Calculated properties

Task: estimate the DFT-LDA result for Ge2Bi2S5 (space group P-3m1).
Answer: theoretical band gap 0.29 eV

Q: What does HSE give for ordered Cu4Sn0.5Si0.5 (space group P4/m, tetragonal)?
A: The theoretical band gap is 0.00 eV.

Q: What does HISS+SOC give for A15 Nb3Ge (space group Pm-3n) (+1.5% uniaxial strain along [001])?
A: The theoretical band gap is 0.00 eV.
In experiments on unstrained Nb3Ge (Pm-3n), the band gap is 0 eV (a metal, no gap).

Q: What does HSE06+D3 give for BiSCl (bismuth sulfochloride) (space group P21/m, monoclinic)?
A: The theoretical band gap is 2.29 eV.
When BiSCl (Pnma) is measured, the band gap is 1.89 eV (experimental value quoted from Springer Materials).

Task: estimate the HSE result for hafnium telluride (HfTe) (space group Pnma, orthorhombic).
Answer: theoretical band gap 0.00 eV

Task: estimate the r²SCAN result for ordered Ba2ZnSb1.5P0.5 (space group Cm, monoclinic) (in the Ba4Zn2As3P lattice).
Answer: theoretical band gap 0.52 eV

Task: estimate the r²SCAN result for the Co-Al compound CoAl4 (space group I4/mmm, tetragonal) (+3.38% shear deformation between [110] and [001]).
Answer: theoretical band gap 0.00 eV

Q: What does DSH+SOC give for potassium gold cadmium sulfide (KAuCdS2) (space group P2/c, monoclinic)?
A: The theoretical band gap is 3.70 eV.

Q: What does DFT-LDA give for the Mn-Pt compound MnPt5 (space group Cmmm, orthorhombic)?
A: The theoretical band gap is 0.00 eV.

Task: estimate the HSE result for LiReCl6 (space group C2/m) (remark: doubtful).
Answer: theoretical band gap 0.55 eV

Task: estimate the HSE result for tantalum carbide (Ta3C2) (space group R-3c, rhombohedral).
Answer: theoretical band gap 0.00 eV

Q: What does GLLB-SC give for MgCN2 (magnesium cyanamide) (space group R-3m, rhombohedral) ((0001)-plane biaxial strain: +2%, cell clamped out of plane)?
A: The theoretical band gap is 6.45 eV.

Task: estimate the EV93 result for Na3TeF (space group Pm-3m, cubic) (ε = +3.6% along [111], all other strain components zero).
Answer: theoretical band gap 2.77 eV

Q: What does HISS give for the Ti-Al-Co compound TiAl3Co4 (space group Im-3m, cubic)?
A: The theoretical band gap is 0.00 eV.

Task: estimate the HSE result for Cd2HgSe2S (space group Cm, monoclinic).
Answer: theoretical band gap 1.04 eV

Q: What does DFT-LDA give for A15 V3Au ((110) in-plane biaxial strain of +1.6%)?
A: The theoretical band gap is 0.00 eV.
When unstrained V3Au (A15, Pm-3n) is measured, the band gap is 0 eV (a metal, no gap).

Q: What does GGA-PBEsol give for Hf3CN2 (space group P-62m, hexagonal) (in the Nb3CN2 lattice)?
A: The theoretical band gap is 0.00 eV.

Task: estimate the HSE result for SnPbSi6 (space group P-42m) (on the lattice of SnGeSi6).
Answer: theoretical band gap 0.20 eV

Q: What does PBE0-1/3+SOC give for In2GaPSb2 (space group P3m1, trigonal) (in the In2GaAsSb2 lattice) (remark: doubtful: a control may not isolate what it is meant to, or may not be quite as described)?
A: The theoretical band gap is 0.54 eV.

Task: estimate the HSE result for the Ta-W compound TaW4 (space group R-3m, rhombohedral) ((11-20) in-plane biaxial strain of +1%).
Answer: theoretical band gap 0.00 eV

Q: What does r²SCAN+D3(BJ) give for antiferroelectric potassium cyanide (+2.25% shear deformation between [001] and [100])?
A: The theoretical band gap is 5.63 eV.

Q: What does evGW0@PBEsol give for AlGeO3 (space group P-31m, trigonal)?
A: The theoretical band gap is 6.21 eV.

Task: estimate the GGA-PBEsol result for RbGaBr2Cl (space group P-1).
Answer: theoretical band gap 3.22 eV

Task: estimate the HSE result for Cd2HgO3 (space group R-3m).
Answer: theoretical band gap 1.36 eV

Task: estimate the r²SCAN+rVV10 result for cobalt aluminum silicide (Co2AlSi2) (space group P-3m1, trigonal) ((0001)-plane biaxial strain: +3%, cell clamped out of plane).
Answer: theoretical band gap 0.00 eV

Q: What does GGA-PBEsol give for ordered LaHg0.75Zn0.25 (space group P4/mmm, tetragonal) (at p = 8 GPa)?
A: The theoretical band gap is 0.00 eV.

Task: estimate the HSE result for strontium lanthanum silver selenide (SrLaAgSe3) (space group Cmcm, orthorhombic).
Answer: theoretical band gap 2.31 eV

Q: What does r²SCAN+SOC give for Si4Ge3Sn (space group Pm) (remark: doubtful: the gap is so narrow that the bands may be crossed or inverted)?
A: The theoretical band gap is 0.06 eV.

Task: estimate the r²SCAN+rVV10 result for SnS2 (tin disulfide) (space group Ibam, orthorhombic).
Answer: theoretical band gap 2.38 eV
As measured, SnS2 (CdI2 type, P-3m1) has a band gap of 2.21 eV (indirect, optical absorption).

Task: estimate the HSE12s result for the Ca-La-Co-Ni compound Ca2La4CoNi3 (space group Cm, monoclinic) ((001) in-plane biaxial strain of +2%).
Answer: theoretical band gap 0.00 eV

Task: estimate the DFT-LDA result for the Lu-Sc-Zn-In compound LuScZnIn (space group I4/mmm, tetragonal).
Answer: theoretical band gap 0.00 eV

Q: What does HSE give for K3Na2AgTe3 (space group Amm2)?
A: The theoretical band gap is 1.93 eV.